DFT results

compound  symmetry  system  measured  method  remark  result
potassium strontium tungsten oxide (K2Sr2W3O12)  P1  -  -  r²SCAN  -  heat of formation -2.6 eV/atom
monazite-type SrSeO4  -  -  -  r²SCAN  -  computed smallest direct gap 4.68 eV
sodium manganese gallium arsenide (NaMnGa2As)  P4/nmm  -  -  PBE  -  V/N 20 Å³/atom
MnF2·H2O  Amm2  -  -  r2SCAN+U+rVV10  -  density 3.06 g cm⁻³; decomposition energy (negative if stable) 7 meV per atom
Cu2Ge2Te3  R-3m  -  -  r²SCAN  -  density 6.65 g cm⁻³; decomposition energy (negative if stable) 136 meV per atom; cohesion energy 3.17 eV/atom
Ra2BiCoO6  C2/m  -  -  r2SCAN+U  -  density 8.77 g cm⁻³; decomposition energy (negative if stable) 51 meV per atom
GeAs4Se  P3m1  -  -  r2SCAN+rVV10  -  V/N 23 Å³/atom
sodium platinum hydride (Na2PtH6)  Fm-3m  -  -  r²SCAN  -  heat of formation -0.4 eV/atom
K2InH2(BH4)  P-1  -  -  r2SCANh  -  heat of formation -0.3 eV/atom
zirconium chloride (ZrCl3)  Cmcm  -  -  r2SCAN+D4  -  maximum local moment m_max 0.21 μB; net magnetization 0.00 T; energy by which FM order is favored over the best competing order -12 meV per magnetic atom
BaIr  Pnma  -  -  r²SCAN  -  heat of formation -0.3 eV/atom
C3NBr  P21/m  -  -  HSE06  -  computed band gap 4.7 eV
Sr2Lu6O11  Fdd2  -  -  HSE06  -  computed smallest direct gap 4.95 eV; density 8.83 g cm⁻³; decomposition energy (negative if stable) 64 meV per atom
Li3DyS3  Pm  compare: mixture  -  RPBE  4f levels left out  RPBE equilibrium volume 20.47 Å³/atom; formation energy computed using the RPBE functional -1.564 eV/atom
FeNbF6  Fm-3m  -  -  PBE  -  computed band gap 0.0 eV
Sr4Be3Si3F2  R3m  -  -  r²SCAN  -  V/N 20 Å³/atom
Co5Se4I2  P-4m2  -  -  r2SCAN+rVV10  -  density 5.39 g cm⁻³; decomposition energy (negative if stable) 26 meV per atom; cohesion energy 3.77 eV/atom
beryllium manganese chloride (BeMnCl4)  Pc  -  -  r2SCAN+U  -  V/N 25 Å³/atom
Mg2Pt2Sn intermetallic  P3m1  -  -  PBE  -  V/N 19 Å³/atom
Pd2Cu intermetallic  Immm  -  -  r²SCAN  -  heat of formation -0.1 eV/atom
thallium dysprosium fluoride (TlDyF4)  P4/mmm  -  -  r²SCAN  -  density 7.56 g cm⁻³; decomposition energy (negative if stable) 47 meV per atom
barium zinc bismuth arsenide (Ba2Zn4BiAs3)  P21/m  -  -  r²SCAN  -  magnetic moment 0.0 Bohr magnetons per atom
lithium copper silicide (LiCu2Si)  Fm-3m  compare: elements  -  LDA  -  computed LDA band gap 0.00 eV
barium calcium mercury oxide (BaCaHg2O4)  R-3m  -  -  HSEsol  -  V/N 20 Å³/atom
ytterbium copper oxide (YbCu2O2)  I41/amd  -  -  r²SCAN  -  shear modulus μ 26 GPa; Young's modulus 71 GPa
rock-salt TaC  -  -  volume = 11.04 Å³/atom (diffraction)  PBE  -  V/N 11 Å³/atom
chromium titanium oxide (CrTiO3)  Cc  -  -  r2SCAN+U  -  computed band gap 0.9 eV
ordered Cs0.5K0.5Si  C2/c  -  -  HSE06  -  computed band gap 1.8 eV
lithium zinc arsenide (LiZnAs)  P63mc  -  -  r²SCAN  -  shear modulus μ 44 GPa; Young's modulus 107 GPa
KYF4  I41/amd  -  KYF4 (trigonal, P31): density = 3.49 g/cm³ (300 K)  PBE  -  density 3.64 g cm⁻³; cohesion energy 5.29 eV/atom
stannite-type Cu2CdSnSe4  -  -  band gap = 0.89 eV (tetragonal)  HSE06  -  computed band gap 0.6 eV
Cr2UWO8  P2  -  -  r²SCAN  the magnetic order is undecided  magnetic moment 0.7 Bohr magnetons per atom